DFT results

Crystal, Space group, System, Method, Remark, Result, lab value
Al₃P₂As, P3m1, -, PBEsol, -, calculated lowest direct bandgap 2.260 eV, -
InPGe, P6₃/mmc, -, r²SCAN+D3(BJ), doubtful, D(E) averaged from about 0.2 eV below to about 0.2 eV above EF 0.374 states/eV per atom, -
Cs₂FBr, Fm3̄m, -, PBEsol, -, formation energy per atom -2.13 eV/atom, -
NbVO5, Cm, at 16 GPa, PBEsol, -, conduction-band effective mass 1.00 m_e, -
HfMnCu₂S₄, I4̄2m, -, MACE-MPA-0 (machine-learned potential), not the ground state, bulk modulus 70 GPa, -
Cr₄FeMgO₈, Imm2, +0.75% uniaxial strain along [100], PBE, -, volume per atom 10.6 Å³/atom, -
MoWS₄, -, two-dimensional crystal, PBEsol, -, calculated band gap 1.71 eV, -
Mn₂Sm₂O₇, Fd3̄m, -, PBE+U, -, formation energy per atom -2.82 eV/atom, -
In₂CaP₂, P6₃/mmc, -, PET-MAD-S 1.6 (machine-learned potential), -, lowest Γ-point phonon frequency excluding acoustic modes (imaginary reported as negative) 37.31 cm-1, -
ZrHfO₄, P4̄m2, at 3 GPa, r²SCAN, -, volume per atom 11.0 Å³/atom, -
EuH2, Pnma, -1.5% biaxial strain in the (001) plane, PBEsol, -, maximum first-shell H–neighbour separation r_max 2.892 Å; (001) out-of-plane strain 1.008 %, -
SnO₂, P6₂22, -, LDA, -, conduction-band effective mass 0.34 m_e, SnO2 (P42/mnm): electron mass = 0.3 m_e (density-of-states)
NbPO₅, P4/nmm, -3% biaxial strain in the (001) plane, RPBE, -, calculated band gap 3.35 eV, -
PbSi₅C₃Ge₃, P3m1, -, rSCAN, -, D(E) averaged from about 0.4 eV below to about 0.4 eV above EF 0.257 states/eV per atom, -
CaFe2P2, I4/mmm, -, r²SCAN, without LO-TO splitting, highest-frequency Γ mode without LO–TO splitting 425 cm-1, -
SnGeO₄, Cmmm, -3% biaxial strain in the (010) plane, PBEsol, doubtful: the result may owe much to the strain of another method's geometry, calculated band gap 1.34 eV, -
R8 Si, R-3, -1% uniaxial strain along [0001], Stillinger-Weber (force field), without LO-TO splitting, highest-frequency Γ mode without LO–TO splitting 538 cm-1, "unstrained Si (diamond cubic, Fd-3m): highest zone-centre phonon = 520 cm⁻¹ (single crystal, micro-Raman)"
GaIn₂N₃, I4/mmm, on the lattice of Sc2GaN3, PET-OMat-S (machine-learned potential), -, c44 129.6 GPa; νH 0.291; longitudinal acoustic velocity (polycrystalline average) 6.963 km s⁻¹; polycrystalline shear wave velocity 3.780 km s⁻¹; elastic Debye temperature θD 563.4 K, -
AgLuSe₂, P2₁2₁2₁, -, r²SCAN, -, volume per atom 24.0 Å³/atom, -
PbCa₃F₈, Cmmm, +3% biaxial strain in the (001) plane, HSE06@PBE, -, calculated band gap 6.27 eV, -
Al₅GaN₆, P6̄m2, -, LDA, doubtful: it includes the strain energy of another functional's geometry, formation energy per atom -1.48 eV/atom, -
SnSi₅Ge₆, Cm, -0.5% uniaxial strain along [010], PBEsol, -, lattice parameter a 13.23 Å; length of lattice vector b 3.970 Å; lattice constant c 11.32 Å; ρ 4.291 g/cm^3; mean distance to the closest neighbouring atom 2.414 Å; distance from silicon to the closest atom in its first coordination shell 2.375 Å, -
CoPtPdNi, Pm, "+1% biaxial strain in the (001) plane, other dimensions held", PET-OMat-S (machine-learned potential), -, strain energy 3.139 meV per atom; mean biaxial stress (tension positive) 3.717 GPa, -
YMn3Nb3Ge6, P6mm, -0.8% biaxial strain in the (0001) plane, r²SCAN, -, D(E) averaged from about 0.4 eV below to about 0.4 eV above EF 0.466 states/eV per atom; spin polarisation of the electronic states near the Fermi level 3.32 %; maximum local spin moment 2.527 μ_B, -
Hf2WMo3N6, P3m1, -1.5% biaxial strain in the (0001) plane, r²SCAN, -, volume per atom 10.4 Å³/atom, -
SiSn, P-3m1, -, PBE, -, lattice parameter a 4.209 Å; lattice constant c 7.187 Å; ρ 4.422 g/cm^3; mean distance to the closest neighbouring atom 2.568 Å, -
MgGeO₂, Cmc2₁, "+1.5% uniaxial strain along [010], other dimensions held", LDA, -, conduction-band effective mass 0.40 m_e, -
PdCo, P6̄m2, -1.5% uniaxial strain along [0001], MACE-MPA-0 (machine-learned potential), -, volume per atom 13.3 Å³/atom, -
Ni₃CoSi₈, Pmmm, "+2% biaxial strain in the (001) plane, other dimensions held", PBEsol, -, D(E) averaged from about 0.4 eV below to about 0.4 eV above EF 0.240 states/eV per atom, -
FeCuCa₂O₄, P4/mmm, +2.4% biaxial strain in the (001) plane, rigid-ion Morse (force field), doubtful: it relaxed to a cell whose proportions differ from the given one's by over 8%, strain energy 19.37 meV per atom; mean biaxial stress (tension positive) 10.87 GPa, -
Na₆AsPO₈, P23, -, HSE06@PBE, -, calculated band gap 5.26 eV, -
Al₂GaInO₆, R3, -, LDA, -, conduction-band effective mass 0.33 m_e, -